{"formula": "Co3LiRb2F12", "sg": "C2/m", "xc": "r²SCAN", "total magnetic moment per atom [μB/atom]": 0.22}
{"formula": "Sc2O3", "sg": "R-3c", "case": "uniaxial [1-100] strain of -3%, laterally clamped", "xc": "PET-OMat-S (machine-learned potential)", "min. optical phonon freq. at Γ (imag. as negative) [1/cm]": 198.4}
{"formula": "zinc-blende CdS", "sg": "F-43m", "case": "biaxial ε∥ = -1.5%, (111) plane", "xc": "GGA-PBE", "calculated direct band gap [eV]": 0.996, "experiment": "unstrained CdS (sphalerite, F-43m): band gap 2.4 eV"}
{"formula": "ZnMgO2", "sg": "P3m1", "case": "+1% uniaxial strain parallel to [0001]", "xc": "GGA-PBEsol", "harmonic mean of the directional hole effective masses [m_e]": 0.930, "strain energy [meV/atom]": 0.375, "σ_uniaxial (tensile > 0) [GPa]": 1.167}
{"formula": "GaInAsSb", "sg": "Pmm2", "case": "-2.25% uniaxial strain parallel to [010]", "xc": "GGA-PBEsol", "calculated E_gap [eV]": 0.00}
{"formula": "ZnCdMgS3", "sg": "P3m1", "xc": "MACE-MPA-0 (machine-learned potential)", "compression modulus [GPa]": 72}
{"formula": "Co6TiGe6", "sg": "P6/mmm", "xc": "SevenNet-l3i5 (machine-learned potential)", "volume per atom [Å3/atom]": 13.0}
{"formula": "zinc-blende AlP", "xc": "GGA-PBE", "direction-averaged optical dielectric constant": 8.080, "polarization-averaged long-wavelength refractive index": 2.842, "signed birefringence (nε − nω)": 0.000, "experiment": "electronic permittivity 7.54, refractive index 3 (zincblende, at 500 nm)"}
{"formula": "TiW2NbO8", "sg": "Pmmm", "xc": "GGA-PBEsol", "average DOS within approximately ±0.4 eV of the Fermi level [states/eV per atom]": 0.465}
{"formula": "Ti2ZrBa3O9", "sg": "Cmmm", "case": "-1.6% uniaxial strain parallel to [100]", "xc": "PET-OMAD-S (machine-learned potential)", "strain energy [meV/atom]": 2.822, "σ_uniaxial (tensile > 0) [GPa]": -4.300}
{"formula": "Sn3SeTe2", "sg": "C2/m", "case": "+1.6% uniaxial strain parallel to [010]", "xc": "HSE06", "calculated E_gap [eV]": 0.00}
{"formula": "AlInN2", "sg": "P3m1", "xc": "PET-OMat-S (machine-learned potential)", "volume per atom [Å3/atom]": 13.3}
{"formula": "ZnSiN2", "sg": "P3m1", "case": "ε_biax = +3% in the (11-20) plane, all other strains zero", "xc": "GGA-PBE", "average nearest-neighbor distance [angstrom]": 1.811, "minimum first-shell distance around Zn [angstrom]": 1.979, "longest Zn bond length in the first coordination shell [angstrom]": 2.250}
{"formula": "Ga6Se5S", "case": "atomically thin sheet", "xc": "r²SCAN", "me* [m_e]": 0.20}
{"formula": "Si7C4Ge3", "sg": "R3m", "case": "at 1 GPa", "xc": "rev-vdW-DF2", "relative change in volume ΔV/V0 [%]": -1.387}
{"formula": "WC-type NbN", "xc": "r²SCAN", "volume per atom [Å3/atom]": 10.9, "experiment": "volume 10.44 Å³/atom (diffraction)"}
{"formula": "Cu3Rh", "sg": "Cmmm", "case": "biaxial ε∥ = -1.5%, (001) plane", "xc": "PET-OMAD-S (machine-learned potential)", "volume per atom [Å3/atom]": 11.8}
{"formula": "Zr2SrBaO6", "sg": "Pmm2", "case": "biaxial ε∥ = +1.5%, (001) plane", "xc": "GGA-PBEsol", "remark": "doubtful", "harmonic mean of the directional hole effective masses [m_e]": 1.278}
{"formula": "B3P2As", "sg": "Cmc21", "xc": "GFN1-xTB (tight binding)", "calculated E_gap [eV]": 2.34}
{"formula": "PdNi3Ge4", "sg": "Pm", "xc": "GGA-PBE", "E_f [eV/atom]": -0.33}
{"formula": "B1 BaS", "xc": "AM05", "calculated direct band gap [eV]": 2.217, "experiment": "smallest direct gap 3.94 eV (NaCl type, single crystal, 2 K, direct gap at X point)"}
{"formula": "wurtzite AlAs", "sg": "P63mc", "xc": "LDA", "G_VRH [GPa]": 41.54, "Young's modulus E in the Hill approximation [GPa]": 105.1, "elastic modulus C11 [GPa]": 135.7, "elastic modulus C12 [GPa]": 50.35, "elastic modulus C13 [GPa]": 35.90, "experiment": "AlAs (F-43m): shear modulus 42.4 GPa, Young's modulus 116 GPa"}
{"formula": "SrGeP2", "sg": "P3m1", "xc": "r²SCAN", "remark": "doubtful", "average DOS within approximately ±0.2 eV of the Fermi level [states/eV per atom]": 0.287}
{"formula": "MnGa2Se4", "sg": "I-42m", "case": "-0.8% biaxial strain in the (001) plane", "xc": "GGA-PBE", "total magnetic moment per atom [μB/atom]": 0.00}